Calculated properties

The (110) surface plane of platinum tetrafluoride in No. 43 (10.1 Å film) was studied in AM05, where its work function φ equals 8.08 eV. The (11$\bar{2}$0) surface plane of TiZrC in No. 160 (4.8 Å film) was studied in GGA-PBEsol, where its N(E) within ~0.2 eV of E$_{F}$ equals 1.087 states/eV per atom. A (10$\bar{1}$0)-oriented film of magnesium telluride (about 7 Å thick) was studied in HSE06 hybrid DFT, where its theoretical bandgap equals 2.19 eV. Within PET-OMat-S (machine-learned potential), a neutral native arsenic interstitial ($\mathrm{As_{i}}$) in chalcopyrite SnMgAs$_{2}$ (32-atom cell, from the pure elements) is found to have an energy of formation of 1.74 eV. Within GGA-PBE, Cd$_{2}$AsCl in No. 156 is found to have an atomic volume of 31.2 Å^3/atom. Within DFT-LDA, the (110) surface plane of GaLiNa$_{2}$As$_{2}$ in No. 64 (9.2 Å film) is found to have an E$_{vac}$ − E$_{CBM}$ of 3.48 eV. Within revPBE, the (100) surface plane of titanium monosilicide in No. 65 (10.9 Å film) (remark: doubtful: it includes the strain energy of another functional's geometry) is found to have an E$_{surf}$ of 1.41 J/m². A niobium-on-zirconium substitution ($\mathrm{Nb_{Zr}}$) in ZrHfS$_{4}$ in No. 164 (1 in 9) was studied in HSE06 hybrid DFT (remark: doubtful), where its theoretical max. energy gap near E$_{F}$ equals 0.692 eV and its M$_{tot}$ per cell equals 1 Bohr magnetons. The (100) surface plane of SnGeO$_{4}$ in No. 113 (6.9 Å film) was studied in HSE06@PBE, where its E$_{vac}$ − E$_{CBM}$ equals 5.89 eV. Within GGA-PBE, the (11$\bar{2}$0) surface plane of lithium arsenide in No. 191 (9.0 Å film) is found to have a theoretical direct gap E$_{g}$,dir of 1.350 eV. Within GGA-PBEsol, AlB2-type ZrB2 in P6/mmm is found to have a lattice constant a of 3.156 Å, a c of 3.508 Å, a theoretical density of 6.191 g cm⁻³, an average nearest-neighbor distance of 2.058 Å and a mean bond length at the Zr site for 12-fold coordination of 2.529 Å. When ZrB2 (P6/mmm) is measured, a = 3.17, c = 3.532 Å (polycrystal, X-ray diffraction) and the density is 6.09 g/cm³ (hexagonal, from X-rays). PbLi$_{2}$GeS$_{4}$ in No. 121 was studied in r2SCAN meta-GGA, where its theoretical max. energy gap near E$_{F}$ equals 2.655 eV and its theoretical gap between the highest occupied and lowest unoccupied levels equals 2.655 eV. As measured, PbLi2GeS4 (I-42m) has an optical gap of 2.41 eV (reported as an indirect gap, at an unstated temperature). The (110) surface plane of fcc copper (7.6 Å film) was studied in GGA-PBEsol, where its work function φ equals 4.58 eV. When it is measured, the work function is 4.7 eV (fcc, (110) face). Within GGA-PBE, the (010) surface plane of NiRuSi$_{2}$ in No. 31 (5.5 Å film) is found to have an E$_{surf}$ of 2.63 J/m². Within rev-vdW-DF2, the (10-10) surface of Ag3In in P-3m1 (7.8 Å film) is found to have a work function φ of 4.45 eV. Sc$_{4}$ZnMgO$_{8}$ in No. 216 was studied in SevenNet-l3i5 (machine-learned potential), where its formation energy equals -3.09 eV atom⁻¹. The (010) surface plane of AlGaSb$_{2}$ in No. 26 (15.0 Å film) was studied in r2SCAN meta-GGA, where its E$_{vac}$ − E$_{CBM}$ equals 3.97 eV. Within DFT-LDA, a titanium-on-vanadium substitution ($\mathrm{Ti_{V}}$) in AlB2-type vanadium diboride (1 in 8) is found to have a N(E) within ~0.4 eV of E$_{F}$ of 0.401 states/eV per atom. The (110) surface plane of WTaTi$_{2}$N$_{2}$ in No. 99 (8.6 Å film) was studied in PET-MAD-S 1.6 (machine-learned potential), where its E$_{surf}$ equals 1.74 J/m². Mo$_{3}$WSe$_{8}$ in No. 25 was studied in HSE06 hybrid DFT, where its theoretical max. energy gap near E$_{F}$ equals 1.389 eV and its theoretical gap between the highest occupied and lowest unoccupied levels equals 1.389 eV. Pt$_{2}$SSe$_{2}$Te in No. 8 was studied in GGA-PBEsol, where its separation of the closest pair of atoms equals 2.415 Å. Pd3PtSe8 in R-3 was studied in MACE-MPA-0 (machine-learned potential), where its mixing energy relative to PdSe$_{2}$ and PtSe$_{2}$ in the Pa$\bar{3}$ structure equals -2.916 meV per atom. B3Al2As5 in C2 was studied in HSE06@PBE, where its theoretical direct gap E$_{g}$,dir equals 2.313 eV. Al$_{9}$WTi$_{2}$ in No. 123 was studied in r2SCAN meta-GGA, where its N(E) within ~0.4 eV of E$_{F}$ equals 0.551 states/eV per atom.